Computed values

monoclinic Hf7NbRh2Zn2 (Cm), closely spaced dopants | PBEsol | electronic density of states near the Fermi level (within about 0.4 eV) 0.663 states/eV per atom
MoMnCo2 (P4/mmm) | r2SCAN (remark: doubtful) | electronic density of states near the Fermi level (within about 0.4 eV) 0.709 states/eV per atom | near-E_F spin polarization 1.30 % | maximum spin magnetic moment on a single atom 3.266 Bohr magnetons
orthorhombic La3Zn2Sn2 (Immm) | N12 | electronic density of states near the Fermi level (within about 0.4 eV) 0.975 states/eV per atom
tetragonal Sc3Ir2Cu (P4/mmm), neutral Sc-on-Ir antisite defect (Sc_Ir), periodic cell with 24 atoms | SOGGA | electronic density of states near the Fermi level (within about 0.4 eV) 0.646 states/eV per atom
monoclinic Ca3Au2Ga7 (C2/m), neutral interstitial H atom (H_i), periodic cell with 36 atoms | r2SCAN | electronic density of states near the Fermi level (within about 0.4 eV) 0.319 states/eV per atom
rhombohedral Sc4Ag2CuAl (R-3m), Au-for-Ag substitution (Au_Ag), 1/8 substitution | PBEsol | electronic density of states near the Fermi level (within about 0.4 eV) 0.878 states/eV per atom
trigonal Sc3CoAl3Sn2 (P31m), neutral Sn-on-Sc antisite defect (Sn_Sc), periodic cell with 27 atoms | r2SCAN+rVV10 | electronic density of states near the Fermi level (within about 0.4 eV) 0.405 states/eV per atom
hexagonal Hf5Ge3 (P63/mcm), Cr-for-Ge substitution (Cr_Ge), 1/12 substitution | PBEsol | electronic density of states near the Fermi level (within about 0.4 eV) 0.586 states/eV per atom
LaY2In (I-4m2), neutral In vacancy, 36-atom cell | vdW-DF3-opt1 | electronic density of states near the Fermi level (within about 0.4 eV) 1.268 states/eV per atom
TiMn2Al (Fm-3m), neutral Mn-on-Ti antisite, 32-atom cell | r2SCAN+rVV10 (remark: doubtful: the run may have ended in a false, metastable or unconverged electronic or spin state) | electronic density of states near the Fermi level (within about 0.4 eV) 0.618 states/eV per atom | near-E_F spin polarization -4.55 % | total magnetization of the cell 29.42 Bohr magnetons | maximum spin magnetic moment on a single atom 2.604 Bohr magnetons
ScTaCr4 (F-43m), Ti substituting for Sc, 1 in 4 | r2SCAN | electronic density of states near the Fermi level (within about 0.4 eV) 0.565 states/eV per atom
monoclinic ordered Sr0.7Ca0.3 (C2/m), Sc-for-Sr substitution (Sc_Sr) (site 3 of 4), x_Sc = 2.86% | PBEsol | electronic density of states near the Fermi level (within about 0.4 eV) 1.403 states/eV per atom
orthorhombic Ba3Pb5 (Cmcm), Ag-for-Pb substitution (Ag_Pb) (11-fold site), 1/20 substitution | HSE06 | electronic density of states near the Fermi level (within about 0.4 eV) 0.456 states/eV per atom
rhombohedral ScV2AlO6 (R3), neutral O vacancy (Vac_O) (site 2 of 2), periodic cell with 40 atoms | HSE06 | electronic density of states near the Fermi level (within about 0.4 eV) 0.032 states/eV per atom | near-E_F spin polarization 99.98 % | total magnetization of the cell 16 Bohr magnetons | maximum spin magnetic moment on a single atom 2.102 Bohr magnetons
tetragonal CaLa2Pt2 (P4/mbm) | OFR2 | electronic density of states near the Fermi level (within about 0.4 eV) 0.815 states/eV per atom
tetragonal NbWCr2 (P4/mmm), neutral Cr vacancy (V_Cr), periodic cell with 32 atoms | r2SCAN+rVV10 | electronic density of states near the Fermi level (within about 0.4 eV) 0.705 states/eV per atom
Bi3Te4, I-for-Te substitution (I_Te) (6-fold site) in a sheet, x_I = 25% | PBEsol (remark: doubtful) | electronic density of states near the Fermi level (within about 0.4 eV) 0.536 states/eV per atom
orthorhombic V2Ru5Ir (Amm2), neutral Ir vacancy (Vac_Ir), periodic cell with 32 atoms | PBEsol | electronic density of states near the Fermi level (within about 0.4 eV) 1.101 states/eV per atom
D019 Fe3Sn (P63/mmc) | LDA (VWN) | electronic density of states near the Fermi level (within about 0.4 eV) 0.845 states/eV per atom | near-E_F spin polarization -26.52 % | maximum spin magnetic moment on a single atom 2.284 Bohr magnetons; vs experimental value: ordered moment 2.27 μB (single crystal, for Fe, 2 K, SQUID saturation magnetisation per Fe)
NbPtSe2Te2, sheet | r2SCAN | electronic density of states near the Fermi level (within about 0.4 eV) 0.479 states/eV per atom
L12 FePd3 (Pm-3m), Ni-for-Fe substitution (Ni_Fe), 1/8 substitution | PBEsol | electronic density of states near the Fermi level (within about 0.4 eV) 1.062 states/eV per atom | near-E_F spin polarization -42.80 % | total magnetization of the cell 30.62 Bohr magnetons | maximum spin magnetic moment on a single atom 3.310 Bohr magnetons
rhombohedral LaRuPd2Al4 (R-3m), neutral Al-on-La antisite defect (Al_La), periodic cell with 32 atoms | LDA | electronic density of states near the Fermi level (within about 0.4 eV) 0.455 states/eV per atom
cubic PdIn (Pm-3m), Fe-for-Pd substitution (Fe_Pd), x_Fe = 12.5% | mTASK | electronic density of states near the Fermi level (within about 0.4 eV) 0.308 states/eV per atom | near-E_F spin polarization -7.23 % | maximum spin magnetic moment on a single atom 2.920 Bohr magnetons
monoclinic TiPt4Pd3Si8 (Pm), neutral Si-on-Pt antisite defect (Si_Pt) (site 4 of 4), periodic cell with 32 atoms | LAK | electronic density of states near the Fermi level (within about 0.4 eV) 0.350 states/eV per atom
triclinic Mg3YCu8 (P1), neutral Mg-on-Cu antisite defect (Mg_Cu) (site 1 of 4), periodic cell with 36 atoms | r2SCAN | electronic density of states near the Fermi level (within about 0.4 eV) 0.430 states/eV per atom
orthorhombic Ni5Al3 (Cmmm), Au-for-Ni substitution (Au_Ni) (next to 6 Al and 6 Ni), 1/20 substitution | HSE06 | electronic density of states near the Fermi level (within about 0.4 eV) 0.317 states/eV per atom
rhombohedral YNi4GaAl2 (R-3m), neutral Ga-on-Ni antisite defect (Ga_Ni) (13-fold site), periodic cell with 32 atoms | HSE06 (remark: doubtful: the average over energy may be far from the value at the Fermi level itself, and can even change the other way) | electronic density of states near the Fermi level (within about 0.4 eV) 0.365 states/eV per atom
hexagonal Ni2Ge (P63/mmc), Mo-for-Ge substitution (Mo_Ge), 1/12 substitution | HSE12s | electronic density of states near the Fermi level (within about 0.4 eV) 0.360 states/eV per atom
trigonal Y3AsTe2 (P-3m1), Zr-for-Y substitution (Zr_Y) (next to 3 As and 3 Te), 1/12 substitution | r2SCAN | electronic density of states near the Fermi level (within about 0.4 eV) 0.506 states/eV per atom
monoclinic NbSnPb (Cc) | LAK | electronic density of states near the Fermi level (within about 0.4 eV) 0.493 states/eV per atom
triclinic V2CrS6 (P-1), In-for-Cr substitution (In_Cr), 1/4 substitution | SOGGA11 | electronic density of states near the Fermi level (within about 0.4 eV) 0.517 states/eV per atom | near-E_F spin polarization 5.73 % | total magnetization of the cell 6.322 Bohr magnetons | maximum spin magnetic moment on a single atom 2.234 Bohr magnetons
Ca3Tl4Al2 (C2/m) | PBEsol | electronic density of states near the Fermi level (within about 0.4 eV) 0.419 states/eV per atom